WC gives ordered Na$_{0.5}$Li$_{0.5}$BaPdH$_3$ in P$\bar{3}$m1 a volume of 14.9 Å³ per atom.
MACE-MPA-0 (machine-learned potential) gives Lu$_3$TaO$_7$ in C222$_1$ a volume of 12.9 Å³ per atom.
GGA-PBEsol gives Ag a volume of 16.7 Å³ per atom. In the lab, it shows a volume of 16.87 Å³/atom (diffraction).
PET-MAD-S 1.6+D3(BJ) (machine-learned potential) predicts that TiO$_2$-II in Pbcn has a volume of 10.1 Å³ per atom. As measured, TiO2 (P42/mnm) has a volume of 10.39 Å³/atom (diffraction).